r²SCAN predicts that Na2ZnSnSe4 in I-42m (at 4 GPa) has an atomic volume of 21.8 Å³ per atom.
r²SCAN predicts that RhCu5 in Amm2 has an atomic volume of 12.0 Å³ per atom.
Experimentally, PoCl2 (Pmmm) has a volume of 23.77 Å³/atom (diffraction). PET-MAD-S 1.6 (machine-learned potential) predicts that PoCl2 in Fm-3m has an atomic volume of 28.9 Å³ per atom.
SevenNet-l3i5 (machine-learned potential) gives MnCo7 in Fm-3m an atomic volume of 10.4 Å³ per atom.
PBEsol predicts that Ge2TeS3 in C2 (+0.5% uniaxial strain along [010]) has an atomic volume of 26.3 Å³ per atom.
In experiments on Ti3O5 (C2/c), the volume is 10.68 Å³/atom (300 K, diffraction). r²SCAN gives gamma-Ti3O5 in C2/c an atomic volume of 10.6 Å³ per atom.
PBEsol predicts that W2Co3Ni3 in R32 has an atomic volume of 11.5 Å³ per atom.
In the lab, unstrained GeO2 (P42/mnm) shows a volume of 9.26 Å³/atom (diffraction). PBEsol gives alpha-PbO2-type GeO2 ((010) plane strained biaxially by -1%) an atomic volume of 9.1 Å³ per atom.
MACE-MPA-0 (machine-learned potential) predicts that YMn2Sn2 in I4/mmm (remark: not the ground state) has an atomic volume of 21.4 Å³ per atom.
rVV10 gives Nb2MoReSe8 in P3m1 an atomic volume of 22.2 Å³ per atom.
rev-vdW-DF2 gives AlInSe3 in R3m an atomic volume of 25.1 Å³ per atom.
PBEsol gives Ir3Co5 in Pmm2 an atomic volume of 11.8 Å³ per atom.
PBEsol predicts that Hf4CO in I41md has an atomic volume of 15.4 Å³ per atom.
MACE-MPA-0 (machine-learned potential) predicts that Ge6Se5Te in C2/m (uniaxial [010] strain of -0.5%) has an atomic volume of 23.8 Å³ per atom.
r²SCAN predicts that LiRuO3 in R-3c has an atomic volume of 9.6 Å³ per atom.
In the lab, C13H11Br2N2Sb (Cm) shows a volume of 12.23 Å³/atom (120 K, diffraction). PBEsol predicts that C13H11Br2N2Sb in Cm has an atomic volume of 13.2 Å³ per atom.
LDA predicts that CSe2 in Pbcn has an atomic volume of 25.3 Å³ per atom.
Experiment gives unstrained AgGaO2 (Pna21) a volume of 13.59 Å³/atom (293 K, diffraction). PBEsol predicts that β-AgGaO2 ((100) plane strained biaxially by +0.5%) has an atomic volume of 13.4 Å³ per atom.
r²SCAN predicts that MnAlSn in P4/nmm (spin-parallel state) (remark: doubtful) has an atomic volume of 18.4 Å³ per atom.
PET-OMat-S (machine-learned potential) predicts that SrSc2HfO6 in P-6m2 has an atomic volume of 14.5 Å³ per atom.
r²SCAN+D3(BJ) gives PdNb2S6 in C2/m (+1% uniaxial strain along [010]) an atomic volume of 19.4 Å³ per atom.
MACE-MPA-0 (machine-learned potential) gives SrPbHf2O6 in Imm2 ((100) plane strained biaxially by +0.75%) an atomic volume of 14.2 Å³ per atom.
TM predicts that CuBC4N4 in P-43m ((110) plane strained biaxially by -1%) has an atomic volume of 15.7 Å³ per atom.
PBEsol gives WSb2 in Pnnm an atomic volume of 22.6 Å³ per atom.
PET-OMat-S (machine-learned potential) predicts that Fe2Rh5Pt in I4/mmm has an atomic volume of 13.9 Å³ per atom.
PET-OMat-S (machine-learned potential) gives V8Ir in I4/mmm an atomic volume of 13.5 Å³ per atom.
HSE06 predicts that Cs2Rb2AuBr2Cl in P2/m has an atomic volume of 45.4 Å³ per atom.
HISS+SOC gives VWB4 in Pmmm (uniaxial [100] strain of -2%) an atomic volume of 8.0 Å³ per atom.
PBEsol gives HfZrOsCo in F-43m an atomic volume of 16.3 Å³ per atom.
SCAN+rVV10 gives HfTi2B4 in Immm an atomic volume of 10.2 Å³ per atom.
PBEsol predicts that Sr5Bi2OTe in P4/mmm has an atomic volume of 32.4 Å³ per atom.
As measured, C2H6N10O2 (P-1) at ambient pressure has a volume of 8.73 Å³/atom (153 K, diffraction). r²SCAN+D3(BJ) gives C2H6N10O2 in P-1 (at 2 GPa) an atomic volume of 8.0 Å³ per atom.